First-principles data

Co₂AuCu₃Sn₆ in P312, no. 149, uniaxial strain ε = +2.4% along [11-20] / DFT-PBE / density of states N(E) averaged over approximately E_F ± 0.4 eV: 0.520 states/eV per atom
TaSi₄C₅ in R3m, no. 160 / GFN1-xTB (tight binding) / atomic volume: 12 A^3/atom
Mg4Se3S in P-43m / PBEsol0 / calculated E_gap: 4.3 eV
Sr₃NAs in Pnma, no. 62 / DFT-PBEsol / atomic volume: 26 A^3/atom
MgZn₂S₃ in Cc, no. 9 / DFT (LDA) / shortest Zn–neighbor distance in the first coordination shell: 2.295 angstrom / maximum distance from Zn to its first-shell neighbors: 2.312 angstrom
HfPd in Cmcm, no. 63 / PET-OMAD-S (machine-learned potential) / lowest Γ-point phonon frequency excluding acoustic modes (imaginary reported as negative): 90.35 1/cm
Zn₄S₂SeTe in P3m1, no. 156, uniaxial ε_[0001] = +4.5%, ε_⊥ = 0 / Stillinger-Weber (force field) / ΔE vs. the undeformed cell: 16.31 meV atom⁻¹ / tension-positive uniaxial stress: 4.815 GPa
AlTaO4 in Cmc21 / DFT-r2SCAN (remark: doubtful) / hole conductivity effective mass (directional harmonic mean): 1.319 m_0
CuGaS₂ in P4/mmm, no. 123, uniaxial strain ε = +3% along [001] / DFT-PBEsol (remark: without LO-TO splitting) / highest phonon wavenumber at q = 0 (without LO–TO splitting): 279 1/cm [observed: unstrained CuGaS2 (chalcopyrite, I-42d): highest zone-centre phonon = 372 cm⁻¹ (Raman spectroscopy)]
ScPb2NbO6 in Pmm2, -1% biaxial strain in the (010) plane / MACE-MPA-0 (machine-learned potential) / atomic volume: 14 A^3/atom
Sr2Fe2OS2F2 in I4/mmm, no spin / DFT-PBE / density of states N(E) averaged over approximately E_F ± 0.2 eV: 1.116 states/eV per atom / energy relative to the ferromagnetically initialized state: 727.6 meV per Fe atom
In2Ga2AlN5 in C2221, -1% uniaxial strain along [010] / HSE06@PBE / calculated E_gap: 1.7 eV
IrFe₂Ni in P3m1, no. 156 / MACE-MPA-0 (machine-learned potential) / atomic volume: 13 A^3/atom
zinc-blende InSb in F-43m / DFT-r2SCAN / hardness (Vickers, empirical estimate): 3.345 GPa / polycrystalline P-wave velocity: 3.601 km/s / aggregate shear-wave velocity V_S: 1.993 km/s / Debye temperature derived from elastic moduli: 201.7 K [observed: Knoop hardness = 220 kgf/mm², or 2.16 GPa (25 g load, orientation-dependent), longitudinal speed of sound = 3.66 km/s (298 K), transverse speed of sound = 1.91 km/s (293 K), Debye temperature = 202.5 K (zincblende, from elastic constants, referred to 0 K)]
O3-KCrS₂, biaxially strained by -3.6% in the (0001) plane / DFT (LDA) / largest single-site spin moment (m_max): 2.849 Bohr magnetons [observed: unstrained KCrS2 (R-3m): ordered moment = 3.04 μB (for Cr, by neutron scattering)]
CdZnCl₄, sheet, in-plane ε_xx = ε_yy = +0.5% / DFT-PBE / electron affinity χ: 3.9 eV
CaCd₂As₂ in P-3m1, no. 164 / PBE+D3 / atomic volume: 24 A^3/atom [observed: volume = 23.99 Å³/atom (diffraction)]
YLuAl2O6 in R3 / DFT-r2SCAN / formation energy from the elements: -3.4 eV atom⁻¹
YTaO4 in P-4m2 / DFT-r2SCAN / calculated minimum direct band gap: 3.288 eV [observed: YTaO4 (C2/c): optical gap = 5.0 eV (single crystal, absorption edge from Tauc plots of polarized transmittance)]
KCu4Se3 in P4/mmm, on the lattice of KCu4S3 / DFT-PBEsol / mean nearest-neighbour (NN) spacing: 2.477 angstrom / first-shell ⟨d⟩ at the Se site: 2.409 angstrom
Nb₂Se₃Te in P-3m1, no. 164, ordered P-3m1 structure with 5% unlike-atom pairs / DFT-PBE (remark: doubtful) / density of states N(E) averaged over approximately E_F ± 0.4 eV: 0.745 states/eV per atom
Na3Cr6O13 in C2/m / DFT-r2SCAN / largest single-site spin moment (m_max): 2.560 Bohr magnetons
SnGe₃O₈ in Cmmm, no. 65, uniaxial strain ε = -1.2% along [010] / PBE+D3 / hole conductivity effective mass (directional harmonic mean): 1.349 m_0
WMo₃Te₈ in Pmm2, no. 25 / rev-vdW-DF2 (remark: doubtful) / average electron effective mass: 0.49 m_0